Task: estimate the evGW@r2SCAN result for scheelite-type CaMoO4 in I41/a.
Answer: computed band gap 6.3 eV
In experiments on it, the band gap is 3.79 eV (tetragonal scheelite, powder, UV-vis diffuse reflectance).

Task: estimate the HISS result for chalcopyrite copper indium telluride.
Answer: computed band gap 1.5 eV
As measured, it has a band gap of 0.96 eV (chalcopyrite, 300 K).

Task: estimate the HSE06 result for SnHfO₃ in R3m (initial space group R3c).
Answer: computed band gap 3.7 eV

Task: estimate the LDA result for In5P2As2Sb in Cm.
Answer: computed band gap 0.0 eV